formula	symmetry	case	functional	volume [Å³/atom]	experimental value
FeCo$_9$	Amm2	-	EAM (force field)	11	-
In$_2$AlN$_3$	P$\bar{3}$m1	uniaxially strained by -1.2% along [11$\bar{2}$0]	PBEsol	11	-
HgZn$_3$S$_2$Se$_2$	Amm2	-	WC	23	-
ZnSnO$_2$	P4mm	-	rev-vdW-DF2	17	-
BiI$_2$	I4/mmm	-	PBE+D3	35	-
rock-salt YSe	Fm$\bar{3}$m	-	MACE-MPA-0 (machine-learned potential)	24	volume 23.19 Å³/atom (diffraction)
cubic SrF2	Fm-3m	-	PBE	17	volume 16.26 Å³/atom (diffraction)
V$_6$SiAs	Pm$\bar{3}$	uniaxially strained by -0.5% along [001]	PET-OMAD-S (machine-learned potential)	13	-